Computed values

crystal; symmetry; system; experimental value; theory; remark; result
tetragonal W2CrAlN2; #99; -0.5% equibiaxial strain in (001); -; DFT-PBEsol; -; volume 11 Å³ per atom
tetragonal NbBi; #109; +1.6% equibiaxial strain in (001); -; LAK; -; volume 25 Å³ per atom
cubic hafnium(IV) oxide; -; -; "HfO2 (P21/c): shear modulus 109.2 GPa (powder, sonic resonance at room temperature); HfO2 (monoclinic, P21/c): Young's modulus 246 GPa (ceramic, 298 K); HfO2 (phase not stated): Poisson's ratio 0.2"; DFT-PBEsol; -; "isotropic shear modulus μ (Hill approximation) 120.7 GPa; E_Hill 315.4 GPa; total energy with respect to the Pca21 structure 48.01 meV per atom; Poisson's ratio (Voigt–Reuss–Hill average) 0.307; polycrystalline longitudinal elastic wave velocity v_l 6.260 km/s"
monoclinic FeCo2NiB4; #6; -; -; PET-OMat-S (machine-learned potential); -; enthalpy of formation -0.3 eV atom⁻¹
hexagonal Na2MgCd; #194; uniaxial strain ∥ [1-100]: +3%; -; DFT (LDA); -; volume 26 Å³ per atom
As3Se2S; P-3m1; at 10 GPa; -; DFT-PBEsol; -; volume 18 Å³ per atom
CdHgSTe; R3m; -; -; DFT-PBEsol; -; enthalpy of formation -0.3 eV atom⁻¹
orthorhombic manganese(II) selenate (MnSeO4); #63; -; MnSeO4 (Pnma): volume 13.39 Å³/atom (diffraction); rev-vdW-DF2; -; volume 13 Å³ per atom
cubic dimagnesium silicate (Mg2SiO4); #227; -; -; DFT-PBE; -; minimum optical phonon frequency ω_min at the Γ point (imaginary modes negative) 196.2 cm-1
tetragonal LaMgBiSb; #129; -; -; DFT-PBE; -; volume 29 Å³ per atom
hexagonal TaNb2C3; #187; -; -; DFT-PBEsol; -; "a-axis length 3.685 Å; c lattice constant 13.17 Å; D_calc 8.633 g/cm³; average nearest-neighbor distance 2.128 Å; minimum first-shell coordination distance d_min of Nb 2.128 Å; maximum first-shell bond length around niobium 2.203 Å"
CaBrCl; P2/m; -2.4% biaxial strain in the (001) plane; -; PBE+D3(BJ); -; volume 29 Å³ per atom
tetragonal ZrNbO4; #115; +1.5% equibiaxial strain in (001); -; DFT (r2SCAN); -; volume 11 Å³ per atom
hexagonal chromium monoantimonide (CrSb); #194; cell parameters taken from CrAs; -; DFT (r2SCAN); doubtful; mean magnitude of the group velocity on the Fermi surface 5.267 10⁵ m/s
tetragonal TiCo2Al; #123; -; TiCo2Al (L2_1, Fm-3m): saturation moment per atom 0.175 μB; DFT-PBE; -; net spin moment 0.2 μB per atom
MgPbO2; -; sheet, +4% biaxial strain in its plane; -; HSE06@PBE; -; electron affinity 2.6 eV